{"formula": "lutetium orthoniobate", "sg": "No. 115", "case": "under 16 GPa", "xc": "DFT (r2SCAN)", "lattice constant a [Å]": 3.487, "lattice constant c [Å]": 5.153, "density [g/cm³]": 8.797, "mean distance to the nearest neighbour [Å]": 2.059, "shortest distance from Nb to its first shell of neighbours [Å]": 2.000, "longest distance from Nb to its first shell of neighbours [Å]": 2.000}
{"formula": "HfSeTe", "case": "sheet", "xc": "DFT (PBE)", "remark": "doubtful", "ionization energy [eV]": 4.93}
{"formula": "AuInO3", "sg": "No. 15", "xc": "DFT (PBE)", "volume [Å³ per atom]": 14.3}
{"formula": "Pb2TeS", "sg": "No. 166", "case": "+1.5% isotropic strain within the (0001) plane", "xc": "DFT (r2SCAN)", "remark": "without LO-TO splitting", "highest zone-center phonon [cm⁻¹]": 163}
{"formula": "In2GaAlS6", "sg": "P-6m2", "case": "at 3 GPa", "xc": "DFT (PBE)", "electron effective mass [electron masses]": 0.13}
{"formula": "V2Ru3FeGa2", "sg": "No. 224", "xc": "DFT (PBE)", "magnetic moment [μB per atom]": 0.00}
{"formula": "4H-ZnS", "sg": "P63mc", "case": "+1.2% biaxial strain in the (0001) plane", "xc": "DFT (PBEsol)", "volume [Å³ per atom]": 19.5, "measured": "unstrained ZnS (4-layer polytype, P63mc): volume 19.81 Å³/atom (diffraction)"}
{"formula": "LiAgTa2O6", "sg": "No. 146", "xc": "HSE06@PBE", "calculated smallest direct gap [eV]": 4.184}
{"formula": "TiTaSi4", "sg": "No. 22", "case": "uniaxial [100] strain of -0.8%", "xc": "DFT (PBE)", "longest distance from Ta to its first shell of neighbours [Å]": 2.831, "mean transverse strain [%]": 0.126}
{"formula": "MnSnBi", "sg": "No. 69", "xc": "DFT (PBE)", "formation energy [eV per atom]": 0.12}
{"formula": "GeSi5C2", "sg": "No. 160", "case": "-1% isotropic strain within the (0001) plane", "xc": "DFT (PBEsol)", "lattice constant a [Å]": 3.266, "lattice constant c [Å]": 36.73, "density [g/cm³]": 3.482, "mean distance to the nearest neighbour [Å]": 2.068, "shortest distance from C to its first shell of neighbours [Å]": 1.903, "longest distance from C to its first shell of neighbours [Å]": 1.994}
{"formula": "TiTa2NbO8", "sg": "Cmmm", "xc": "PET-OMat-S (machine-learned potential)", "bulk modulus [GPa]": 206}
{"formula": "PtSnWSe6", "sg": "No. 156", "case": "under 2 GPa", "xc": "rev-vdW-DF2", "remark": "doubtful", "density of states within about 0.2 eV of the Fermi level [states/eV per atom]": 0.207}
{"formula": "VReS2Te2", "sg": "P-6m2", "case": "+1.5% biaxial strain in the (0001) plane, other dimensions held", "xc": "PBE+D3(BJ)", "density of states within about 0.2 eV of the Fermi level [states/eV per atom]": 0.627, "energy relative to the unstrained cell [meV/atom]": 5.109, "mean in-plane stress, positive in tension [GPa]": 2.906}
{"formula": "Al3InN4", "sg": "No. 221", "case": "under 6 GPa", "xc": "DFT-LDA", "lowest optical phonon at the zone centre (negative if imaginary) [cm⁻¹]": 193.7, "mean electronic relative permittivity": 5.823}
{"formula": "HgZnTe2", "sg": "No. 12", "xc": "rev-vdW-DF2", "lattice constant a [Å]": 7.746, "lattice constant b [Å]": 4.473, "lattice constant c [Å]": 14.43, "density [g/cm³]": 6.924, "mean distance to the nearest neighbour [Å]": 2.772, "β of the conventional cell [°]": 90.14}